Computed values

Calculations on Cd4MgO5 (I4/m) with N12 yield a cell volume per atom of 12.3 Å³/atom. Calculations on ZrTi3Ag4In4 (P-43m) with HSE yield a cell volume per atom of 21.2 Å³/atom. With Hartree-Fock, we obtain for ZnHgMgSe3 (P3m1) (under biaxial strain of -1% in the (11-20) plane) a cell volume per atom of 27.7 Å³/atom. With GGA-PBEsol, we obtain for MgCaS2 (Cmcm) a cell volume per atom of 21.8 Å³/atom. With rSCAN, we obtain for CaCsAs (P4/nmm) a cell volume per atom of 37.3 Å³/atom. With HSE, we obtain for Co7Ge (Fm-3m) a cell volume per atom of 11.7 Å³/atom. With GGA-PBEsol, we obtain for Sn2Co (Fm-3m) (under biaxial strain of +0.5% in the (001) plane) a cell volume per atom of 19.2 Å³/atom. Experiment gives unstrained Sn2Co (I4/mcm) a volume of 18.42 Å³/atom (diffraction). With r²SCAN+SOC, we obtain for W2IrCuAl2 (F222) a cell volume per atom of 14.9 Å³/atom.